Task: estimate the DFT-PBE result for the (001) face of GeO2 (P43212) (film thickness 7.3 Å).
Answer: ionization potential 8.07 eV

Q: What does HSE06@PBE give for the (10-10) face of wurtzite InP (P63mc) (film thickness 3.6 Å)?
A: The ionization potential is 5.65 eV.
Experimentally, InP (phase not stated) has an ionisation energy of 5.69 eV (photothreshold).

Q: What does DFT-PBE give for the (001) face of Na4OBr2 (I4/mmm) (film thickness 14.5 Å)?
A: The ionization potential is 4.03 eV.

Q: What does DFT-r2SCAN give for Zn substituting for In in a sheet of InGaSe2 (1 in 8) (remark: doubtful)?
A: The ionization potential is 5.46 eV.

Task: estimate the rev-vdW-DF2 result for a sheet of SnBiSbTe4 (R3m) (1 layer).
Answer: ionization potential 5.17 eV

Q: What does DFT-r2SCAN give for the (11-20) surface of CuInSe2 (R3m) (6.1 Å film)?
A: The ionization potential is 4.95 eV.
Measurements on CuInSe2 (I-42d) find an ionisation energy of 5.65 eV (single crystal, (011) face, photoelectron spectroscopy).

Task: estimate the DFT-PBEsol result for a (001)-oriented film of SrO (≈13 Å thick, Sr → Cd substitution at the outermost Sr sites).
Answer: ionization potential 5.82 eV

Task: estimate the DFT-PBE result for the (11-20) surface of In4NP3 (R3m) (8.1 Å film).
Answer: ionization potential 5.27 eV

Q: What does DFT-r2SCAN give for the (11-20) face of CaGa2As2 (R-3m) (film thickness 4.0 Å)?
A: The ionization potential is 4.23 eV.

Task: estimate the DFT-r2SCAN result for the (110) face of Li2ClF (P4/mmm) (film thickness 11.8 Å).
Answer: ionization potential 7.81 eV

Q: What does r2SCAN+rVV10 give for an ultrathin sheet of MgSn3O4 (Pmm2) (layer count 2) (remark: doubtful)?
A: The ionization potential is 5.07 eV.

Q: What does HSE06@PBE give for the (100) surface of ZrO2 (P42/nmc) (9.0 Å film)?
A: The ionization potential is 6.29 eV.

Task: estimate the DFT-HSE06 result for an ultrathin sheet of WSTe (remark: doubtful).
Answer: ionization potential 6.12 eV

Task: estimate the HSE06@PBE result for the (0001) face of Na3As-type Na3Sb (film thickness 19.1 Å).
Answer: ionization potential 3.15 eV
When Na3Sb (P63/mmc) is measured, the ionisation energy is 3.1 eV (film, effective photoemission threshold of photocathode).

Q: What does r2SCAN+rVV10 give for the (001) face of MgO (Fm-3m) (film thickness 12.6 Å)?
A: The ionization potential is 5.46 eV.
When MgO (Fm-3m) is measured, the ionisation energy is 6.7 eV (MIES).

Q: What does DFT-PBEsol give for v_Sn^{×} in a sheet of SnSe2 (36-atom simulation cell, biaxially strained in-plane by +0.5%)?
A: The ionization potential is 5.68 eV.

Task: estimate the PBE+D3(BJ) result for an ultrathin sheet of As2Se3 (P21/c) (1-layer).
Answer: ionization potential 5.24 eV

Task: estimate the DFT-PBEsol result for the (010) face of In2AlPSb2 (Cm) (film thickness 8.8 Å).
Answer: ionization potential 4.98 eV

Q: What does PBE+D3(BJ) give for a sheet of GaS (P63mc) (2 layers)?
A: The ionization potential is 5.92 eV.
In the lab, GaS (P63/mmc) shows an ionisation energy of 6.5 eV.

Q: What does DFT-PBEsol give for the (11-20) face of wurtzite CdS (P63mc) (film thickness 8.3 Å)?
A: The ionization potential is 6.13 eV.
In experiments on CdS (P63mc), the ionisation energy is 7.26 eV (photoemission).

Task: estimate the DFT-PBEsol result for the (010) face of ordered Ge0.5Si0.5P (Cm) (film thickness 6.9 Å).
Answer: ionization potential 5.00 eV

Q: What does DFT-r2SCAN give for a (110) film of KF (about 11 Å thick, with Ag for the outermost K)?
A: The ionization potential is 6.50 eV.

Task: estimate the DFT-r2SCAN result for a neutral O vacancy (site 1 of 5) in a sheet of Nb2O5 (28-atom cell).
Answer: ionization potential 6.95 eV

Q: What does DFT-PBEsol give for the (010) face of Ta2O5 (Cmmm) (film thickness 6.6 Å)?
A: The ionization potential is 5.66 eV.

Q: What does DFT-PBE give for the (101) face of ordered Ba0.5Sr0.5Cl2 (P4/mmm) (film thickness 8.2 Å)?
A: The ionization potential is 7.05 eV.

Q: What does DFT-PBEsol give for the (110) face of H4NBr (P-43m) (film thickness 11.2 Å)?
A: The ionization potential is 5.64 eV.

Q: What does DFT-r2SCAN give for Zr_Hf^{×} in a sheet of Hf2ZrS4Te2 (cell size N_atoms = 36)?
A: The ionization potential is 5.88 eV.

Q: What does DFT-PBEsol give for the (10-10) face of wurtzite AlSb (film thickness 7.5 Å)?
A: The ionization potential is 4.94 eV.
Experiment gives AlSb (phase not stated) an ionisation energy of 5.22 eV (photothreshold).

Q: What does PBE0@PBE give for an ultrathin sheet of ordered GeS0.5Se0.5 (P21/m) (1-layer)?
A: The ionization potential is 5.12 eV.
When GeS0.5Se0.5 (alloy, Pnma) is measured, the ionisation energy is 5.6 eV (XPS).

Q: What does DFT-r2SCAN give for the (100) face of In3Al2As2Sb3 (Imm2) (film thickness 8.9 Å)?
A: The ionization potential is 4.96 eV.

Task: estimate the SCAN result for the (001) face of CaWO4 (I41/a) (film thickness 5.8 Å).
Answer: ionization potential 7.91 eV

Q: What does PBE+D3(BJ) give for the (010) face of SiO2 (Cc) (film thickness 4.4 Å)?
A: The ionization potential is 8.26 eV.
In experiments on SiO2 (amorphous), the ionisation energy is 9.4 eV.